First-principles data

formula	symmetry	functional	result	measured
SiO2 (silica)	Ibam	DFT-HSE06	theoretical least direct gap 7.82 eV	SiO2 (P42/mnm): optical gap = 8.75 eV (single crystal, 290 K, optical absorption threshold)
Ba2ZnWO6 (barium zinc tungstate)	Fm-3m	DFT-HSE06	theoretical least direct gap 4.57 eV	-
Ag15AlSn7TcSe8S16	P1	DFT-HSE06	theoretical least direct gap 1.04 eV	-
Y2Zr2O7 (yttrium zirconate)	Fd-3m	DFT-HSE06	theoretical least direct gap 4.46 eV; theoretical band gap with spin-orbit coupling 4.41 eV	-
Na2Sr(O2)2	C2/m	DFT-HSE06	theoretical least direct gap 4.51 eV; theoretical band gap with spin-orbit coupling 4.37 eV; density 3.44 g/cm³; energy above competing phases 24 meV/atom	-
Cu3PSe3S	Cm	DFT-HSE06	theoretical least direct gap 1.26 eV; theoretical band gap with spin-orbit coupling 1.10 eV	-
Cs11Be3Ge4F13	R3	DFT-HSE06	theoretical least direct gap 2.62 eV; theoretical band gap with spin-orbit coupling 2.51 eV	-
orthorhombic lanthanum yttrium oxide	Pnma	DFT-HSE06	theoretical least direct gap 6.33 eV	-
HfSb2O7	C2/c	DFT-HSE06	theoretical least direct gap 3.40 eV; theoretical band gap with spin-orbit coupling 3.38 eV	-
Ca2BiI	C2/c	DFT-HSE06	theoretical least direct gap 1.56 eV; theoretical band gap with spin-orbit coupling 1.18 eV	-
NaNi2CoO6	C2/m	r2SCAN+U+rVV10	theoretical least direct gap 1.91 eV	-
MgIn2N2	P63/mmc	DFT-HSE06	theoretical least direct gap 1.15 eV	-
MgHgS2	I-42d	DFT-HSE06	theoretical least direct gap 2.26 eV; theoretical band gap with spin-orbit coupling 2.25 eV	-
KTaSe2	P63/mmc	DFT-HSE06	theoretical least direct gap 1.40 eV; theoretical band gap with spin-orbit coupling 1.04 eV	-
BaSrOCl2	C2/m	DFT-HSE06	theoretical least direct gap 5.03 eV	-
RaSnO3	P63/mmc	DFT-HSE06	theoretical least direct gap 3.23 eV; theoretical band gap with spin-orbit coupling 3.15 eV	-